Calculated properties

## SrAl2TiO6 in Imm2
RPBE results
calculated band gap: 2.15 eV

## Ga2Mg4O7 in No. 194
PBE0@PBE results
calculated band gap: 4.84 eV

## ordered CsAgBr1.5Cl1.5 in No. 42
PBE+D3(BJ) results
calculated band gap: 0.00 eV

## ordered Sn0.25Si0.75O2 in No. 12, (100) plane strained biaxially by +1%
GW (G0W0 from PBE) results
calculated band gap: 5.62 eV

## CaLiP in No. 189, (0001) plane strained biaxially by +1%
rSCAN results
calculated band gap: 1.75 eV

## γ-Si3N4, (001) plane strained biaxially by +1.5%
HSE06@PBE results
calculated band gap: 4.44 eV
measured: unstrained Si3N4 (γ, spinel, Fd-3m): band gap 5.05 eV

## NbTiO4 in No. 4
HSE03 results
calculated band gap: 0.00 eV

## ordered Sn0.25Ge0.75 in No. 187, +2% biaxial (0001) strain at constant perpendicular cell length
AM05 results
calculated band gap: 0.00 eV

## Fe2SrAs2 in No. 139
LDA results
calculated band gap: 0.00 eV

## Sn3V2O8, sheet, +1.2% biaxial strain in its plane
revPBE results
calculated band gap: 2.44 eV

## CsRbPtCl3Br3 in R3m
PBEsol results
calculated band gap: 1.49 eV

## NiCo2Fe2 in No. 160, -1.5% strain applied along the [11-20] axis
LDA results
calculated band gap: 0.00 eV

## Al3PAs2 in No. 119
GW (G0W0 from PBE) results
calculated band gap: 2.09 eV

## In2GaAlN4 in Fmm2
HSE06@PBE results
calculated band gap: 1.72 eV

## Sn2Pb3Se2Te3 in No. 107, +3% [110] uniaxial strain, lateral dimensions fixed
PBEsol results
remark: doubtful: the k-points may have missed a band edge, or a crossing of bands
calculated band gap: 0.33 eV

## Sr2CaF6 in Immm, at 5 GPa
HSE06 results
calculated band gap: 9.49 eV

## kieserite-type MgH2SeO5, -1.5% strain applied along the [010] axis
HSE06@PBE results
calculated band gap: 5.44 eV

## MgCdHg3Se5 in Imm2
PBEsol results
calculated band gap: 0.00 eV

## Al4PAs2Sb in Pmm2, +0.8% uniaxial strain along [100]
PBE+D4 results
calculated band gap: 0.76 eV

## rhombohedral KNbO3 in R3m, +2% uniaxial strain along [11-20]
GW (G0W0 from LDA) results
calculated band gap: 3.51 eV

## Cd4CsAs3 in No. 123
r2SCAN results
calculated band gap: 0.62 eV

## AlN in No. 216, using the GaN cell parameters
WC results
calculated band gap: 3.17 eV
measured: unstrained AlN (zincblende, F-43m): band gap 5.34 eV

## CsInSeTe in Fmmm
RPBE results
calculated band gap: 1.56 eV

## Pd3Ir in No. 187, at p = 2 GPa
LAK results
calculated band gap: 0.00 eV

## ordered Ga0.5Al0.5NO4 in No. 5, +1.6% biaxial (001) strain at constant perpendicular cell length
PBE+D3(BJ) results
calculated band gap: 4.17 eV

## HfTiSi4N8 in Pm
HSE06 results
calculated band gap: 3.24 eV

## α-CsCl, (111) plane strained biaxially by +1.5%
B3PW91 results
calculated band gap: 7.01 eV
measured: unstrained CsCl (Pm-3m): band gap 8.3 eV

## ordered PbHf0.5Ti0.5O3 in No. 225, +2.4% strain applied along the [110] axis
r2SCAN results
calculated band gap: 2.76 eV

## MgSrGe in No. 216, using the CaMgGe cell parameters
GW (G0W0 from PBE) results
calculated band gap: 1.20 eV

## ordered Sc0.8Al0.1In0.1N in No. 10, +4.5% biaxial (001) strain at constant perpendicular cell length
PBE results
calculated band gap: 0.34 eV

## ScGeBiTe4, atomically thin sheet
HSE06 results
calculated band gap: 1.27 eV

## AlGaInP3 in No. 156, (10-10) plane strained biaxially by +2%
HSE06@PBE results
calculated band gap: 1.75 eV